Ti₄Mo₂Tc₃ [P3̄m1, no. 164] / r²SCAN / elastic shear modulus 86 GPa / modulus of elasticity in tension 227 GPa
Ba2MgH6 [Fm-3m] / r2SCAN+rVV10 / cell volume per atom 14.5 Å^3/atom
Hf₂AuC [P4/nmm, no. 129], Heᵢ / r²SCAN / binding energy of an extra helium atom to the host lattice -2.85 eV / ΔV_rel(He_i) 4.7 Å^3 / ΔM_tot of the cell on adding one He atom 0.00 μ_B
Pb₂Zr₂O₇ [Fd3̄m, no. 227] / r²SCAN / cell volume per atom 14.0 Å^3/atom
HfW₂C₂ [R3̄m, no. 166] / r²SCAN / cell volume per atom 12.3 Å^3/atom
Ba2Ge2BN [Ama2] / r2SCAN+rVV10 / ΔEf -0.94 eV per atom
BaSi₂Te₅ [Fd3̄m, no. 227] / HSE06 / calculated energy band gap 1.64 eV
epsilon-InSe / rev-vdW-DF2 / ΔEf -0.49 eV per atom; vs measured: InSe (phase not stated): formation enthalpy = -118 kJ/mol (298.15 K)
Ba₃Si₂Te₆ [R3̄c, no. 167] / HSE06 / calculated energy band gap 2.40 eV
CuZrNS [R3̄m, no. 166] / r²SCAN / density ρ 5.85 g/cm3 / atomisation energy per atom 5.61 eV per atom
Ca₆Sn₂O [Fm3̄m, no. 225] / r²SCAN / magnetic moment per atom 0.00 Bohr magnetons per atom
Y₂Zr₂O₇ pyrochlore / GGA-PBEsol / magnetic moment per atom 0.00 Bohr magnetons per atom
Au2CrAl [I4/mmm] / r²SCAN / energy of the lowest non-ferromagnetic order relative to the ferromagnetic state -59 meV per magnetic atom
BaCu₂O₄ [P4/mnc, no. 128] / r2SCAN+rVV10 / bulk modulus 67 GPa
6H-SrMnO3 [P63/mmc] / HSE06 / maximum magnetic moment on an individual atom 2.53 μ_B / magnetization 0.00 T / energy of the lowest non-ferromagnetic order relative to the ferromagnetic state -74 meV per magnetic atom; vs measured: SrMnO3 (cubic, Pm-3m): ordered moment = 2.6 μB (for Mn, 77 K)
AcOsGe3 [Pm-3n] / r²SCAN / density ρ 10.34 g/cm3 / energy relative to competing phases 133 meV per atom / atomisation energy per atom 5.04 eV per atom / DOS at EF 0.44 per eV per atom
HfSeS [P3̄m1, no. 164] / r²SCAN / cell volume per atom 24.9 Å^3/atom
Nd₃CuO [Cmcm, no. 63] / r²SCAN / density ρ 7.47 g/cm3 / energy relative to competing phases 21 meV per atom / DOS at EF 0.72 per eV per atom
PbSi17O36 [I-4] / r²SCAN / density ρ 2.55 g/cm3 / energy relative to competing phases 36 meV per atom / atomisation energy per atom 6.29 eV per atom
MgAlAsTe [Pca2₁, no. 29] / HSE06 / ΔEf -0.76 eV per atom
EuAg7ZnIn7Te12Se4 [P1] / r2SCAN+rVV10 (remark: the magnetic order is undecided) / magnetic moment per atom 0.22 Bohr magnetons per atom
Re3As7 [Im-3m], (211) surface / r2SCAN+rVV10 / surface energy γ 1.09 J m-2
Y₃Zr₂Sn₂Sb [Cmcm, no. 63] / r²SCAN / density ρ 6.54 g/cm3 / energy relative to competing phases 23 meV per atom / atomisation energy per atom 4.96 eV per atom / DOS at EF 0.75 per eV per atom
GaAl3N4 [Pmn21] / HSE06 / calculated smallest direct gap 4.96 eV; vs measured: Al0.75Ga0.25N (alloy, wurtzite, P63mc): band gap = 5.25 eV (film, 300 K, deep-UV photoluminescence)